Simulation summary

YBi7Mo4O24 (P1) by r2SCAN => formation energy -1.92 eV per atom
Sm3VO7 (P21/c) by r2SCAN => formation energy -3.46 eV per atom
ScAl7N8 (P3m1) by at 0 K, r2SCAN => largest clamped Pockels coefficient r 1.18 pm/V, largest clamped n³r over the permittivity along the field 1.21 pm/V, clamped n³r in the best direction 11.7 pm/V
AlBO3 (C2/c), (100) surface by r2SCAN => surface energy 0.91 J/m²
TeO2 (P3121, trigonal) by HSE06 => computed least direct gap 3.82 eV, computed band gap with spin-orbit coupling 3.64 eV, density 5.47 g/cm³, energy above competing phases 19 meV/atom; vs observed: TeO2 (P41212): optical gap 3.69 eV (from a Tauc plot for an indirect gap, at room temperature, by diffuse reflectance, on a powder); TeO2 (alpha-TeO2 (paratellurite), P41212): smallest direct gap 3.79 eV (powder, diffuse reflectance spectroscopy); TeO2 (α (paratellurite), P41212): density 6 g/cm³ (single crystal)
Mg2In (P-62m, hexagonal) by r2SCAN => magnetic moment 0.00 μB per atom
CaMnB4 (P4/mmm, tetragonal) by r2SCAN => magnetic moment 0.00 μB per atom
Ba2In2O4(O2) (Amm2, orthorhombic) by r2SCAN, quasi-harmonic to first order => mean linear thermal expansion at 300 K by r2SCAN 12.8 10⁻⁶/K, mean linear thermal expansion from 300 to 1000 K by r2SCAN 13.8 10⁻⁶/K, mean Grüneisen parameter at 300 K by r2SCAN 1.74, thermal pressure coefficient at 300 K by r2SCAN 3.96 MPa/K